First-principles data

B2PSb (space group R3m), +1% biaxial strain in the (0001) plane
functional: revPBE+D3(BJ)+SOC
volume per atom: 14.6 Å^3/atom

zinc-blende Si0.5Ge0.5, -1% biaxial strain in the (001) plane
functional: DFT-PBEsol
volume per atom: 21.0 Å^3/atom

CdCuSi (space group P63/mmc, #194)
functional: DFT-PBE
volume per atom: 17.3 Å^3/atom

BCaNNi (space group P4/nmm, #129)
functional: DFT-r2SCAN
volume per atom: 11.7 Å^3/atom

AlB2-type zirconium diboride (space group P6/mmm, #191), at 10 GPa
functional: DFT-r2SCAN
volume per atom: 9.9 Å^3/atom
observed: ZrB2 (P6/mmm) at ambient pressure: volume 10.18 Å³/atom (diffraction)

GeSiO4 (space group I-4)
functional: rigid-ion Morse (force field)
remark: doubtful
volume per atom: 18.9 Å^3/atom

ordered Ga0.5Al0.5N (space group R3m, #160), -1.6% biaxial strain in the (0001) plane
functional: PET-MAD-S 1.6 (machine-learned potential)
volume per atom: 10.6 Å^3/atom

IrRh (space group P4/mmm)
functional: DFT-r2SCAN
volume per atom: 14.0 Å^3/atom

ordered ZnTe0.5Se0.5 (space group P-4m2, #115)
functional: DFT (LDA)
volume per atom: 24.2 Å^3/atom

NbSiTa (space group P3m1, #156)
functional: DFT-PBE
volume per atom: 17.7 Å^3/atom

Mo (molybdenum)
functional: DFT-PBEsol
volume per atom: 15.3 Å^3/atom
observed: volume 15.59 Å³/atom (diffraction)

B2 RuAl (space group Pm-3m), at 6 GPa
functional: DFT-PBEsol
volume per atom: 12.8 Å^3/atom
observed: RuAl (Pm-3m) at ambient pressure: volume 13.39 Å³/atom (diffraction)